According to PBE0@PBE, AuBS₂ [I-42d] has a calculated electronic band gap of 3.03 eV. According to r²SCAN0, PbZn₅S₃Se₃ [Cm] (in the unit cell of PbCd₅S₃Se₃) has a calculated electronic band gap of 3.30 eV. At the r²SCAN+rVV10 level, Cs₃CoF₆ [Fm-3m] (remark: not the ground state) shows a formation energy of -2.73 eV atom⁻¹. According to PBEsol, indium monoselenide [I4/mcm] has a cell volume per atom of 26.5 Å^3/atom. According to PBEsol, rock-salt ZrN [Fm-3m] (+0.75% uniaxial strain along [001]) has a density of states within about 0.2 eV of the Fermi energy of 0.329 states/eV per atom, an average Fermi velocity of 10.27 10⁵ m/s, a strain energy per atom of 0.992 meV/atom and an applied uniaxial stress (σ > 0 for tension) of 3.847 GPa. At the LDA level, a nanosheet of GeSb₂Se₂Te₂ shows a mean in-plane stiffness (2D Young's modulus) of 93.16 N/m. According to PET-OMat-S (machine-learned potential), LSO [P2₁/c] (under biaxial strain of -1.5% in the (001) plane) has a cell volume per atom of 12.1 Å^3/atom. In the lab, unstrained Lu2SiO5 (P21/c) shows a volume of 12.04 Å³/atom (diffraction). According to revPBE, fluorite cadmium fluoride (in the unit cell of CaF₂) (remark: without LO-TO splitting) has a top zone-centre optical mode of 261 cm⁻¹. Experiment gives unstrained CdF2 (Fm-3m) a highest zone-centre phonon of 315 cm⁻¹ (300 K, Raman scattering). At the PET-OMat-S+D3(BJ) (machine-learned potential) level, Zr2N2S [P-3m1] (remark: without LO-TO splitting) shows a top zone-centre optical mode of 590 cm⁻¹. According to Buckingham (force field), bronze-phase titanium dioxide (ε_[010] = -2%, uniaxial) has a strain energy per atom of 4.602 meV/atom and an applied uniaxial stress (σ > 0 for tension) of -6.241 GPa. At the PET-OMat-S (machine-learned potential) level, defect chalcopyrite cadmium gallium selenide (under biaxial strain of +0.75% in the (110) plane) shows a cell volume per atom of 27.4 Å^3/atom. Experiment gives unstrained CdGa2Se4 (I-4) a volume of 25.28 Å³/atom (diffraction). At the LDA level, C49 TiSi2 [Cmcm] shows a density of states within about 0.2 eV of the Fermi energy of 0.267 states/eV per atom. According to revTPSS, L10 PtFe [P4/mmm] (remark: not the ground state) has a calculated electronic band gap of 0.00 eV. At the rev-vdW-DF2 level, litharge (lead(II) oxide) shows a Hill-averaged shear modulus G_H of 11.51 GPa, an E_VRH of 30.35 GPa and a Hill-averaged Poisson ratio of 0.318. At the PBE+rVV10L level, ordered AlSe₀.₇₅S₀.₂₅ [P3m1] shows an electron effective mass of 0.48 m₀. According to optB88-vdW, CaLa₂Hf [P-3m1] has a density of states within about 0.2 eV of the Fermi energy of 1.254 states/eV per atom and an average Fermi velocity of 2.648 10⁵ m/s.